Co2FeAl (Fm-3m) by MACE-MPA-0 (machine-learned potential) -> mean atomic volume 11.7 Å^3/atom
Pd, (110) plane strained biaxially by -2% by r2SCAN meta-GGA -> mean atomic volume 14.8 Å^3/atom; vs measured: unstrained Pd (Fm-3m): volume = 14.75 Å³/atom (diffraction)
PbSiP2 (P3m1), +0.8% biaxial strain in the (0001) plane by PBE+D3(BJ) -> mean atomic volume 25.7 Å^3/atom
trigonal Zr2Si4C5Ge (P3m1, trigonal) by rev-vdW-DF2 -> mean atomic volume 13.2 Å^3/atom
rhombohedral TiTa2NbCo8 (R3m, rhombohedral) by MACE-MPA-0 (machine-learned potential) -> mean atomic volume 12.7 Å^3/atom
rhombohedral PtNi3Al4 (R3, rhombohedral), P = 3 GPa by GGA-PBEsol -> mean atomic volume 12.5 Å^3/atom
NaCl-type TlBr by PBE+SOC -> mean atomic volume 38.5 Å^3/atom; vs measured: TlBr (Pm-3m): volume = 31.52 Å³/atom (diffraction)
Hf4AlN3 (P63/mmc) by DFT-LDA -> mean atomic volume 13.1 Å^3/atom